DFT results

monoclinic FeAlV₂O₈ [C2/m, #12] was studied in r²SCAN+U, where its V/N equals 11.3 Å^3/atom. Within r²SCAN, Ti7N8 [R-3m] is found to have a V/N of 9.5 Å^3/atom. Sr7Ir4O15 [R32] was studied in r²SCAN, where its V/N equals 14.0 Å^3/atom. Within r²SCAN, orthorhombic Cu₈SnS₆ [Pmn2₁, #31] is found to have a V/N of 18.5 Å^3/atom. rhombohedral Ca₂Cd₂As₂Te [R3̄m, #166] was studied in HSE06+D3, where its V/N equals 25.0 Å^3/atom. Within r²SCAN, rhombohedral YScSeS [R3m, #160] is found to have a V/N of 20.9 Å^3/atom. rhombohedral CsY₃Te₄ [R3̄m, #166] was studied in GGA-PBEsol, where its V/N equals 32.6 Å^3/atom. orthorhombic Y₂CuSi [Amm2, #38] was studied in r²SCAN+rVV10, where its V/N equals 22.0 Å^3/atom. monoclinic Ag₁₁GaMoAs₃Se₁₆ [Pm, #6] was studied in r²SCAN+rVV10, where its V/N equals 25.1 Å^3/atom. orthorhombic LaCo₅Si₃ [Cmcm, #63] was studied in r²SCAN, where its V/N equals 14.1 Å^3/atom. Within r²SCANh, triclinic Sr₇PtSn₈O₂₄ [P1, #1] is found to have a V/N of 13.1 Å^3/atom. hexagonal YInO₃ [P6₃cm, #185] was studied in r²SCAN, where its V/N equals 14.0 Å^3/atom. Experiment gives it a volume of 13.86 Å³/atom (diffraction).